DFT results

ordered PtGe0.375Si0.625 (Pm), +1% (001) biaxial strain / GGA-PBE / density of states within about 0.4 eV of the Fermi level: 0.271 states/eV per atom / energy relative to the unstrained cell: 1.944 meV/atom / mean in-plane stress, positive in tension: 2.235 GPa
Ir3La (R-3m), [1-100] axis strained uniaxially by +2% / vdW-DF-cx (remark: doubtful: the cells may differ in a second way, such as a distortion that only some of them made, so their differences needn't come from the stated change) / density of states within about 0.4 eV of the Fermi level: 0.893 states/eV per atom
MoW2O9 (P4/mmm) / GGA-PBE / density of states within about 0.4 eV of the Fermi level: 0.104 states/eV per atom
Mn3AlC (Pm-3m), spins ferromagnetic / GGA-PBE / density of states within about 0.4 eV of the Fermi level: 0.844 states/eV per atom / spin polarisation near the Fermi level: -30.60 % / largest spin moment on one atom: 1.322 μB; vs measured: Mn3AlC (perovskite type, Pm-3m): ordered moment 1.25 μB (for Mn)
CoCu (Imma) / WC / density of states within about 0.4 eV of the Fermi level: 0.980 states/eV per atom / spin polarisation near the Fermi level: -66.35 % / largest spin moment on one atom: 1.676 μB
TaSi5Ge6 (P-4m2), at p = 6 GPa / GFN1-xTB (tight binding) / density of states within about 0.4 eV of the Fermi level: 0.595 states/eV per atom
NbW2VS8 (P3m1) / PBE+D3(BJ) (remark: doubtful: the average over energy may be far from the value at the Fermi level itself, and can even change the other way) / density of states within about 0.4 eV of the Fermi level: 0.302 states/eV per atom / spin polarisation near the Fermi level: -14.05 %
RuZrSr2O6 (P4/mbm), [110] axis strained uniaxially by +2% / GGA-PBE / density of states within about 0.4 eV of the Fermi level: 0.375 states/eV per atom
MnCuSb (I-4m2) / GGA-PBE / density of states within about 0.4 eV of the Fermi level: 0.391 states/eV per atom / largest spin moment on one atom: 3.737 μB; vs measured: MnCuSb (cubic half-Heusler, F-43m): ordered moment 3.9 μB (for Mn)
Mo6PtAl (P-4m2) / GGA-PBE / density of states within about 0.4 eV of the Fermi level: 0.739 states/eV per atom
VMnO4 (P21/c), +2.4% (010) biaxial strain, out-of-plane dimension fixed / WC / density of states within about 0.4 eV of the Fermi level: 0.307 states/eV per atom / spin polarisation near the Fermi level: 74.77 % / largest spin moment on one atom: 3.141 μB
TiZr2NbO8 (C2/m) / r²SCAN (remark: doubtful) / density of states within about 0.4 eV of the Fermi level: 0.269 states/eV per atom / spin polarisation near the Fermi level: 77.56 %
Tl2Pb2CuO6 (I4/mmm), at 2.5 GPa / LDA / density of states within about 0.4 eV of the Fermi level: 0.100 states/eV per atom
Cr3MoO12 (P4) / r²SCAN (remark: doubtful) / density of states within about 0.4 eV of the Fermi level: 0.084 states/eV per atom
Cu5Nb (P6322) / LDA (remark: doubtful: the average over energy may be far from the value at the Fermi level itself, and can even change the other way) / density of states within about 0.4 eV of the Fermi level: 0.609 states/eV per atom
V2AlO4 (Fd-3m), +6.75% shear strain between [110] and [001] / MS2 / density of states within about 0.4 eV of the Fermi level: 0.586 states/eV per atom
ReMo3S8 (P-6m2), at p = 0.5 GPa / LDA / density of states within about 0.4 eV of the Fermi level: 0.250 states/eV per atom
ReMo2TiS8 (Imm2), under uniaxial strain of +1% in the [100] direction, other dimensions fixed / rSCAN / density of states within about 0.4 eV of the Fermi level: 0.165 states/eV per atom
NiCo2RuSi8 (P2/m), +0.5% (001) biaxial strain / GGA-PBE (remark: doubtful: the average over energy may be far from the value at the Fermi level itself, and can even change the other way) / density of states within about 0.4 eV of the Fermi level: 0.342 states/eV per atom
Nb2ZrMoO8 (Pmm2), -1.5% uniaxial strain along [010] / r²SCAN+rVV10 / density of states within about 0.4 eV of the Fermi level: 0.818 states/eV per atom
AlAgTe2 (Pm) / LDA (remark: doubtful: the average over energy may be far from the value at the Fermi level itself, and can even change the other way) / density of states within about 0.4 eV of the Fermi level: 0.466 states/eV per atom
V2MoS6 (P42/mnm), at 15 GPa / GGA-PBEsol / density of states within about 0.4 eV of the Fermi level: 0.601 states/eV per atom
Pb3Co6TiSi3 (P3m1) / RPBE / density of states within about 0.4 eV of the Fermi level: 1.017 states/eV per atom
Nb3AsP2 (Cm), Cm configuration, 25% heteroatomic pairs / GGA-PBE / density of states within about 0.4 eV of the Fermi level: 0.305 states/eV per atom / energy relative to the Cm order with 42% unlike pairs: -4.895 meV/atom